Simulation summary

BaZnBO3F (P-6), +3% biaxial strain in the (11-20) plane | hybrid DFT (HSE06) | calculated direct gap E_g,dir 5.799 eV
BaBi2Se4 (R-3m, No. 166), constrained to the BaBi2S4 lattice | vdW-DF3-opt1 | calculated direct gap E_g,dir 0.536 eV
Ba4Zr3PbO12 (Im-3m, No. 229), uniaxially strained by +1.6% along [111] | vdW-DF-cx | calculated direct gap E_g,dir 2.248 eV
PtSeSO8 (Cm, No. 8) | HSE06+D3(BJ) | calculated direct gap E_g,dir 3.698 eV
Sc4La3BiO12 (P1, No. 1), -2% equibiaxial strain in (001) | CAM-B3LYP | calculated direct gap E_g,dir 7.598 eV
MgAg2GeS4 (I-4, No. 82), constrained to the MgAg2SnS4 lattice | hybrid DFT (HSE06) | calculated direct gap E_g,dir 2.321 eV
magnesium sulphide (P6_3mc, No. 186) | hybrid DFT (HSE06) | calculated direct gap E_g,dir 4.531 eV
BTe (Fmm2, No. 42) | HSE06+D3 | calculated direct gap E_g,dir 3.231 eV
alpha-zinc pyrovanadate, +1% equibiaxial strain in (001) | hybrid DFT (HSE06) | calculated direct gap E_g,dir 4.187 eV
Y6WO12 (R-3, No. 148), uniaxially strained by +1.2% along [0001] | hybrid DFT (HSE06) | calculated direct gap E_g,dir 4.787 eV | strain energy 1.273 meV atom⁻¹ | σ_uniaxial (tensile > 0) 2.497 GPa
silver indium telluride (I-42d, No. 122), -2.4% (100) biaxial strain, out-of-plane dimension fixed | GW (G0W0 from HSE06) | calculated direct gap E_g,dir 1.196 eV; vs measured: unstrained AgInTe2 (I-42d): smallest direct gap 1.12 eV (300 K, absorption)
Ge2SiN4 (Fd-3m), +2% biaxial strain in the (111) plane | hybrid DFT (HSE06) | calculated direct gap E_g,dir 2.732 eV
NaAgCdGeSe4 (I-4, No. 82), uniaxially strained by -0.5% along [100] | evGW@r2SCAN | calculated direct gap E_g,dir 2.217 eV
CdAsP (I212121) | DFT-LDA | calculated direct gap E_g,dir 1.104 eV
wurtzite gallium(III) arsenide, +2.25% shear, axes [0001] and [11-20] | DFT-LDA | calculated direct gap E_g,dir 0.436 eV; vs measured: unstrained GaAs (zincblende, F-43m): band gap 1.43 eV
ordered Mg0.25Cd0.5Zn0.25O (R3m, No. 160), +3.6% shear, axes [0001] and [11-20] | hybrid DFT (HSE06) | calculated direct gap E_g,dir 1.535 eV | strain energy 1.156 meV atom⁻¹ | shear stress 0.729 GPa
rhombohedral bismuth(III) telluride (R-3m, No. 166), uniaxially strained by +1.5% along [11-20] | r2SCAN+rVV10 | calculated direct gap E_g,dir 0.600 eV; vs measured: unstrained Bi2Te3 (R-3m): smallest direct gap 0.18 eV
CsHO (Cmc2_1, No. 36), +3% equibiaxial strain in (001) | DD-r2SCANH | calculated direct gap E_g,dir 7.345 eV
Mo3S3Se2Te (Cm, No. 8), +1.5% (001) biaxial strain, out-of-plane dimension fixed | rVV10 | calculated direct gap E_g,dir 1.100 eV
Rb2YScSe4 (P2/m), +2.4% uniaxial strain along [001] | DFT (r2SCAN) | calculated direct gap E_g,dir 1.921 eV
reidite (zirconium orthosilicate) (I4_1/a, No. 88), +2.4% equibiaxial strain in (001) | DFT (r2SCAN) | calculated direct gap E_g,dir 4.569 eV
PbSnSeTe (Amm2, No. 38), -1% equibiaxial strain in (010) | HSE12s | calculated direct gap E_g,dir 0.660 eV
HfPtS4 (P-3m1, No. 164) | HSE06+D3 | calculated direct gap E_g,dir 2.213 eV
ZrMo2Se8 (P-3m1, No. 164) | r2SCAN+D3(BJ) | calculated direct gap E_g,dir 0.495 eV
KTaN2 (I-42d, No. 122) | hybrid DFT (HSE06) | calculated direct gap E_g,dir 3.689 eV; vs measured: KTaN2 (Pbca): band gap 2.5 eV (powder, diffuse reflectance)
Ba3Y4O9 (R-3, No. 148), constrained to the Ba3In4O9 lattice | r2SCAN+rVV10 | calculated direct gap E_g,dir 4.458 eV; vs measured: unstrained Ba3Y4O9 (R3): band gap 5.59 eV (powder, diffuse reflectance)
KCa2InI6 (R3, No. 146) | DFT-LDA | calculated direct gap E_g,dir 2.868 eV
Cs2RbInI4 (P2/m, No. 10) | hybrid DFT (HSE06) | calculated direct gap E_g,dir 3.785 eV
SrBi2Sc2O7 (R32) | hybrid DFT (HSE06) | calculated direct gap E_g,dir 4.932 eV
HgGa2S2Se2 (C2, No. 5), 1 GPa | DD-RSH-CAM | calculated direct gap E_g,dir 2.555 eV
Hf3N4 (C2/m) | HSE12s | calculated direct gap E_g,dir 2.008 eV; vs measured: Hf3N4 (cubic (c-Hf3N4), I-43d): band gap 1.8 eV
Cu2InBTe2Se2 (P1, No. 1) | HISS | calculated direct gap E_g,dir 2.071 eV